{"compound": "Ba₃MnO₅", "space_group": "I4/mcm", "method": "PBE", "crystal density [g/cm³]": 5.73, "energy relative to competing phases [meV atom⁻¹]": 8, "E_coh per atom [eV atom⁻¹]": 5.19}
{"compound": "AuAlO₂", "space_group": "R3̄m", "method": "r2SCAN+rVV10", "net magnetization [μB/atom]": 0.00}
{"compound": "Sr₂FeO₄", "space_group": "I4/mmm", "method": "r2SCAN", "volume [A^3/atom]": 13.0}
{"compound": "CsAuCl₆", "space_group": "R3̄m", "method": "r2SCAN", "ε∞ (r2SCAN)": 4.33}
{"compound": "BeAl₂O₄", "space_group": "Pnma", "observed": "volume 8.12 Å³/atom (298 K, diffraction)", "method": "r2SCAN", "volume [A^3/atom]": 8.1}
{"compound": "RbGdPt₆B₂", "space_group": "P6/mmm", "method": "r2SCAN", "ΔEf [eV atom⁻¹]": -0.54}
{"compound": "YCdGa", "space_group": "P6₃mc", "method": "r2SCAN", "net magnetization [μB/atom]": 0.00}
{"compound": "FeGeF₈", "space_group": "C2/m", "method": "r2SCAN+U", "net magnetization [μB/atom]": 0.00}
{"compound": "BaCu₂O₃", "space_group": "Cmmm", "system": "double counting: following, kelvin: 600", "method": "PBEsol+DMFT at 600 K", "share of the density of states projected onto magnetic ions at the poorer edge of that gap [%]": 58}
{"compound": "Co₂FeSb₃O₁₂", "space_group": "P2₁/c", "method": "r2SCAN+U", "maximum spin polarization of the current over all directions [%]": 0.0, "largest altermagnetic splitting between spin-up and spin-down bands [eV]": 0.00, "mean altermagnetic spin-splitting energy ⟨ΔE⟩ [eV]": 0.000, "energy of the lowest non-altermagnetic order relative to the lowest altermagnetic order [meV per magnetic atom]": -1.3}
{"compound": "MnSiN₂", "space_group": "I4̄2d", "observed": "MnSiN2 (β-NaFeO2 type, Pna21): density 4.22 g/cm³ (directly measured, not X-ray)", "method": "r2SCAN", "crystal density [g/cm³]": 4.36, "energy relative to competing phases [meV atom⁻¹]": -55, "E_coh per atom [eV atom⁻¹]": 5.42}
{"compound": "Bi2Cu4S5", "space_group": "R-3m", "method": "r2SCAN", "ΔEf [eV atom⁻¹]": -0.26}
{"compound": "Li₇DyS₅", "space_group": "P2/m", "method": "r2SCAN", "ΔEf [eV atom⁻¹]": -1.68}
{"compound": "Bi₂AlS₂Br₅", "space_group": "P1̄", "method": "r2SCAN+D4", "volume [A^3/atom]": 33.5}
{"compound": "LiTaMoO6", "space_group": "Cm", "method": "r2SCAN", "volume [A^3/atom]": 12.4}
{"compound": "RbSbTe2", "space_group": "R-3m", "method": "r2SCAN", "crystal density [g/cm³]": 5.09, "energy relative to competing phases [meV atom⁻¹]": 13, "E_coh per atom [eV atom⁻¹]": 2.57}
{"compound": "Ra₂AcBiO₆", "space_group": "R3̄", "method": "PBEsol", "calculated minimum vertical gap between the valence and conduction bands [eV]": 2.31}
{"compound": "HfCoGa", "space_group": "Pnma", "method": "PBE", "ΔEf [eV atom⁻¹]": -0.51}
{"compound": "V₂Zn₄O", "space_group": "R3̄m", "method": "r2SCAN", "net magnetization [μB/atom]": 0.00}
{"compound": "Rb₄Nb₃VO₁₂", "space_group": "I4mm", "method": "r2SCAN+rVV10", "crystal density [g/cm³]": 4.66, "E_coh per atom [eV atom⁻¹]": 5.81}
{"compound": "Li6BeSiH4", "space_group": "I4/mmm", "method": "r2SCAN", "compression modulus [GPa]": 37}
{"compound": "NiSnO₂(OH)₂", "space_group": "P2₁", "method": "LDA", "site magnetic moment (max.) [μ_B]": 1.40, "net magnetization [T]": 0.00, "energy of the lowest non-ferromagnetic order relative to the ferromagnetic state [meV per magnetic atom]": -70}
{"compound": "BaAu₂Se₂", "space_group": "I4₁/amd", "method": "r2SCAN+rVV10", "ΔEf [eV atom⁻¹]": -0.97}
{"compound": "Tm₂Tc₂O₇", "space_group": "Fd3̄m", "method": "r2SCAN", "volume [A^3/atom]": 11.8}
{"compound": "ScCo₆SiP₃", "space_group": "P6̄m2", "method": "r2SCAN", "ΔEf [eV atom⁻¹]": -0.68}
{"compound": "YScGe2", "space_group": "Amm2", "method": "r2SCAN", "ΔEf [eV atom⁻¹]": -0.91}
{"compound": "LiFe₂As₂", "space_group": "P4mm", "method": "r2SCAN", "calculated band gap [eV]": 0.00}
{"compound": "Rb₂TiSb₂S₆", "space_group": "P1̄", "method": "r2SCAN+rVV10", "ΔEf [eV atom⁻¹]": -1.02}
{"compound": "YBe₂C₂", "space_group": "P3̄m1", "method": "r2SCAN", "volume [A^3/atom]": 10.6}
{"compound": "CsHg2", "space_group": "I4/mcm", "method": "r2SCAN", "crystal density [g/cm³]": 7.07, "energy relative to competing phases [meV atom⁻¹]": 89, "E_coh per atom [eV atom⁻¹]": 0.74, "density of states at the Fermi level [per eV per atom]": 0.54}
{"compound": "LiAlVF6", "space_group": "P312", "method": "r2SCAN+U", "site magnetic moment (max.) [μ_B]": 2.28, "net magnetization [T]": 0.00, "energy of the lowest non-ferromagnetic order relative to the ferromagnetic state [meV per magnetic atom]": -1.2}
{"compound": "BaSrTa₂O₆", "space_group": "Fm3̄m", "method": "r2SCAN", "compression modulus [GPa]": 199}